Calculated properties

crystal	space group	functional	remark	result	measured
Pt(001) on WO3(001) (monoclinic tungsten trioxide structure)	-	r2SCAN+rVV10 with HSE06 band edges	-	n-type barrier height 0.279 eV	-
Sb2Te3 monolayer/VTe2	-	r2SCAN+rVV10	-	work per unit area to rigidly separate the interface 0.276 J/m²; monolayer–substrate separation 3.60 Å; WF of the contact 4.83 eV; vacuum-level shift ΔE_vac upon sheet adsorption -0.0801 eV	-
(102)-oriented CuGe2Hf surface	P4/nmm, no. 129	r2SCAN	-	surface energy σ 1.50 J/m²	-
Fm-3m CsH(100) on 6H SiC(10-10)	-	r2SCAN+rVV10 with HSE06 band edges	-	valence band lineup (CsH measured from SiC) 0.434 eV; conduction band lineup (CsH measured from SiC) 0.741 eV	-
monolayer InSe on Cu(110)	-	r2SCAN+rVV10 with HSE06 band edges	this method failed a lab check: a barrier's change between two contacts, against spectra	n-type barrier height 0.143 eV; p-type barrier height 2.27 eV	-
cubic PbTiO3 (110)/cubic Ge (110) junction, coincidence cell 2	-	r2SCAN+rVV10 with HSE06 band edges	-	valence band lineup (PbTiO3 measured from Ge) -2.65 eV; conduction band lineup (PbTiO3 measured from Ge) -0.618 eV	-
cubic ErAuSn (110) on tetragonal CuInS2 (110)	-	r2SCAN+rVV10	-	interfacial work of separation 1.46 J/m²; d_min (film–substrate) 2.54 Å; interfacial dipole shift -0.759 eV	-
tetragonal InGaSb2 (100) [zincblende (110)] on cubic La2O3 (110)	-	r2SCAN+rVV10	-	interfacial work of separation 0.528 J/m²; d_min (film–substrate) 2.13 Å; interfacial dipole shift 1.77 eV	-
cubic CoSb3 (110)/tetragonal InGaSb2 (100) [zincblende (110)] junction	-	r2SCAN+rVV10 with HSE06 band edges	-	valence band lineup (CoSb3 measured from InGaSb2) 0.00732 eV; conduction band lineup (CoSb3 measured from InGaSb2) 0.689 eV	-
tetragonal TlSe (211) on monoclinic Ga2O3 (100)	-	r2SCAN+rVV10	-	interfacial work of separation 0.435 J/m²; d_min (film–substrate) 2.59 Å; interfacial dipole shift -0.144 eV	-
PtSe2 monolayer/Cu3Au (111)	-	r2SCAN+rVV10 with HSE06 band edges	this method failed a lab check: a barrier's change between two contacts, against spectra	n-type barrier height 0.837 eV; p-type barrier height 0.904 eV	-
orthorhombic Sn2S3 (001)/orthorhombic BaSiO3 (001) junction	-	r2SCAN+rVV10 with HSE06 band edges	-	valence band lineup (Sn2S3 measured from BaSiO3) 2.26 eV; conduction band lineup (Sn2S3 measured from BaSiO3) -2.97 eV	-
P-3m1 Nd2O3(0001) on P63/mmc MoSe2(0001)	-	r2SCAN+rVV10	-	interfacial work of separation 0.370 J/m²; d_min (film–substrate) 3.11 Å; interfacial dipole shift 0.0185 eV	-
cubic ScPt3 (110) on orthorhombic Bi2GeO5 (110)	-	r2SCAN+rVV10	this method failed a lab check: work of separation	interfacial work of separation 2.44 J/m²	-
CoSi contact to Ge (001)	-	r2SCAN with HSE06 band edges	-	n-type barrier height 0.601 eV; p-type barrier height 0.0516 eV	-
Ga2H3O9P3	P63/m, no. 176	r2SCAN	-	cell volume per atom 11.7 Å³ per atom	volume 11.55 Å³/atom (diffraction)
Fm-3m Ag(111) on P3121 GaAsO4(0001), fit 3	-	r2SCAN+rVV10 with HSE06 band edges	this method failed a lab check: a barrier's change between two metals on one substrate	n-type barrier height 1.05 eV; p-type barrier height 4.26 eV	-
tetragonal Ca2ZnN2 (001)/monoclinic HfZrO4 (001) [ferroelectric hafnia (100)] junction	-	r2SCAN+rVV10 with HSE06 band edges	-	valence band lineup (Ca2ZnN2 measured from HfZrO4) 3.25 eV; conduction band lineup (Ca2ZnN2 measured from HfZrO4) -0.870 eV	-
cubic Al (100) on tetragonal Cu2ZnSnSe4 (100)	-	r2SCAN+rVV10	this method failed a lab check: work of separation	interfacial work of separation 1.26 J/m²	-
Im-3m Li(110) on I4/mmm NbGa3(001), fit 4	-	r2SCAN+rVV10	-	interfacial work of separation 2.21 J/m²; d_min (film–substrate) 2.58 Å; Φ(Li) − Φ(NbGa3) -1.41 eV	-
P21/m ZrS3(001) on R-3m Bi2Te2S(0001)	-	r2SCAN+rVV10 with HSE06 band edges	-	valence band lineup (ZrS3 measured from Bi2Te2S) -1.36 eV; conduction band lineup (ZrS3 measured from Bi2Te2S) 0.370 eV	-
I4/mmm In(101) on P-31c Ti3O(0001)	-	r2SCAN+rVV10	-	interfacial work of separation 2.67 J/m²; d_min (film–substrate) 2.89 Å; Φ(In) − Φ(Ti3O) -0.693 eV	-
PtSi contact to Ge (001)	-	r2SCAN with HSE06 band edges	-	n-type barrier height 0.627 eV; p-type barrier height 0.0255 eV	-
tetragonal Bi2OS2 (001)/cubic PbSe (100) junction	-	r2SCAN+rVV10 with HSE06 band edges	-	valence band lineup (Bi2OS2 measured from PbSe) -0.900 eV; conduction band lineup (Bi2OS2 measured from PbSe) -0.271 eV	-
cubic InTe (110) on orthorhombic KAuO2 (010), coincidence cell 2	-	r2SCAN+rVV10 with HSE06 band edges	this method failed a lab check: a barrier's change between two metals on one substrate	n-type barrier height 1.96 eV; p-type barrier height 0.939 eV	-
monoclinic TaSe3 (001) on tetragonal MoSi2 (001)	-	r2SCAN+rVV10	-	interfacial work of separation 0.971 J/m²; d_min (film–substrate) 2.33 Å; Φ(TaSe3) − Φ(MoSi2) 0.968 eV	-
Fm-3m ThO2(110) on I-42d CuInS2(101), fit 2	-	r2SCAN+rVV10	-	interfacial work of separation 0.820 J/m²; d_min (film–substrate) 2.02 Å; interfacial dipole shift -1.71 eV	-
cubic Al (111) on orthorhombic AlGaN2 (100) [wurtzite (11-20)]	-	r2SCAN+rVV10	this method failed a lab check: work of separation	interfacial work of separation 2.14 J/m²	-
P4/nmm LaCuOS(001) on P42/mnm GeO2(100)	-	r2SCAN+rVV10	-	interfacial work of separation 0.567 J/m²; d_min (film–substrate) 2.04 Å; interfacial dipole shift -0.836 eV	-
cubic Pt (100) on tetragonal AgTaF6 (001), coincidence cell 3	-	r2SCAN+rVV10	-	d_min (film–substrate) 2.51 Å; interfacial dipole shift -0.286 eV	-
Sc3Si5 contact to GaAs (110)	-	r2SCAN with HSE06 band edges	this method failed a lab check: a barrier's change between two contacts on one III–V crystal; this method failed a lab check: a barrier's change between two nitrides or other such compounds on Si or Ge	n-type barrier height 0.396 eV; p-type barrier height 0.829 eV	-
Al5CuZr2	Pbam, no. 55	r2SCAN	-	ΔHf -0.53 eV atom⁻¹	-